Task: estimate the r2SCAN meta-GGA result for HfRu3C (Pm-3m, No. 221) ((110)-plane biaxial strain: +0.8%).
Answer: calculated energy gap 0.0 eV

Task: estimate the GLLB-SC result for AlGa3O6 (R3, No. 146) ((0001)-plane biaxial strain: +3%).
Answer: calculated energy gap 5.0 eV
In experiments on Al0.5Ga1.5O3 (alloy, monoclinic beta, C2/m), the band gap is 5.15 eV (film, XPS energy loss onset).

Q: What does r²SCANh give for C5H5Cl3Zr (P21/m, No. 11) (P = 1.5 GPa)?
A: The calculated energy gap is 4.4 eV.

Q: What does SCAN give for ilmenite-type ZnGeO3 (R-3) (+3% shear strain between [1-100] and [0001])?
A: The calculated energy gap is 3.1 eV.